Computed values

Formula & Symmetry & System & Method & Remark & Result & experimental value \\
\hline
In4GaAs5 & Imm2 & - & r2SCAN+rVV10 & - & shear modulus 31 GPa; Young's modulus 81 GPa & - \\
MgInO(PO4) & Pnma & - & an optimally tuned hybrid (PBE-based, with a spin-orbit correction) & - & computed excess of the least direct gap over the band gap, by the optimally tuned hybrid 0.11 eV & - \\
Y₃V₄O₁₂ & No. 4 & - & r2SCAN & - & energy of formation -3.14 eV/atom & - \\
ZnInGaO₄ & No. 10 & - & r2SCAN+rVV10 & - & computed band gap 1.75 eV & ZnInGaO4 (R-3m): band gap 3.27 eV (powder, optical gap) \\
ilmenite NaSbO₃ & No. 148 & - & r2SCAN+rVV10 & - & hole self-trapping energy 0.94 eV; depth of the self-trapped hole's level 2.56 eV & - \\
FeAu₆HgBi₄Sb₁₂(101̄1) & No. 148 & - & r2SCAN & perhaps lowered by a distortion & surface energy 0.47 J/m2 & - \\
Mg₄Rh₇As₆ & No. 229 & He interstitial (Heᵢ) & r2SCAN & in a cell of 17 atoms & binding energy of one added He atom -2.18 eV; volume that one added He atom takes up 6.9 Å³ & - \\
ordered Na₀.₅Li₀.₅BiTeSe(0001) & No. 166 & - & r2SCAN+rVV10 & - & ionization energy 4.75 eV & - \\
CsTa₉W₄GaBi₄(001) & No. 51 & - & r2SCAN & - & surface energy 0.19 J/m2 & - \\
Lu₆Hf₂WC₈ & No. 162 & - & r2SCAN & - & volume 14.3 Å³/atom & - \\
Ca₂YAgAsBr₅ & No. 166 & - & r2SCAN+rVV10 & - & energy of formation -1.88 eV/atom & - \\
WMo₂Ni₃Pd₃(110) & No. 59 & no spin & r2SCAN & - & work function 4.95 eV & - \\
Ba₇Ca₈Pd(O₂)₁₆ & No. 1 & no spin & PBE0 & - & energy of formation -1.77 eV/atom & - \\
Cu2TiO3 & Pccm & - & r2SCAN & - & bulk modulus 124 GPa & - \\
Mg₃Cr₂F₁₂ & No. 18 & - & r2SCAN & - & bulk modulus 81 GPa & - \\
CsZr8Ga2Si4As2 & Cmmm & - & a learned potential, on a structure that the potential relaxed and DFT didn't & - & formation energy by a learned potential, on a structure that it relaxed and DFT didn't -0.924 eV per atom; energy above rivals by a learned potential, on a structure that it relaxed and DFT didn't 10 meV per atom & - \\
NaAlGeTe4 & I-4 & (100) surface, slab: large & learned potential, on a structure that it relaxed and DFT didn't & - & adsorption energy of H by a learned potential, on a structure that it relaxed and DFT didn't 0.96 eV; adsorption energy of NH3 by a learned potential, on a structure that it relaxed and DFT didn't -0.75 eV; adsorption energy of H less that of NH3 by a learned potential, on a structure that it relaxed and DFT didn't 1.71 eV & - \\
Sr₂Bi & No. 139 & elements: metals & r2SCAN & - & energy of the cheapest swap of two unlike atoms 3.46 eV & - \\
Hf₂TaAlC₂ & No. 194 & - & r2SCAN & - & shear modulus 130 GPa; Young's modulus 315 GPa & - \\
ScCu₄Ag & No. 216 & - & r2SCAN & - & density 8.13 g/cm³; cohesive energy 3.95 eV/atom; states at Fermi level 0.588 per eV per atom & - \\
CaY₇Ag₂GeSi₆As₃ & No. 160 & - & r2SCAN & - & energy of formation -0.99 eV/atom & - \\
Sc₅O₄N₂ & No. 164 & - & r2SCAN & - & density 4.25 g/cm³; energy above competing phases 86 meV/atom; cohesive energy 6.82 eV/atom; states at Fermi level 0.10 per eV per atom & - \\
In4ZrSe6 & P-3m1 & - & HSE06 & - & computed band gap 1.00 eV & - \\
Cu₃VO₄ & No. 121 & - & r2SCAN+rVV10 & - & volume 11.3 Å³/atom & - \\
AuAlTe₂(101) & No. 122 & - & r2SCAN & perhaps lowered by a distortion & surface energy 0.30 J/m2 & - \\
K₂Sc₁₂Ge₃PS₁₁ & No. 40 & - & r2SCAN & - & volume 21.4 Å³/atom & - \\
LiGeSeS & No. 12 & - & HSE06 & - & computed least direct gap 1.71 eV; computed band gap with spin-orbit coupling 1.64 eV & - \\
Pd2TaGa & Fm-3m & - & r2SCAN & - & energy of formation -0.36 eV/atom & - \\
BaSi(BO₃)₂ & No. 167 & - & r2SCAN & - & energy of formation -2.87 eV/atom & - \\
Cu₅SbSiS₇ & No. 1 & - & r2SCAN & - & energy of formation -0.41 eV/atom & - \\
Zr₂Ni₂Sn(101) & No. 136 & no spin & r2SCAN & - & surface energy 1.68 J/m2 & - \\
HfW₃C₄ & No. 160 & - & r2SCAN & - & shear modulus 235 GPa; Young's modulus 578 GPa & - \\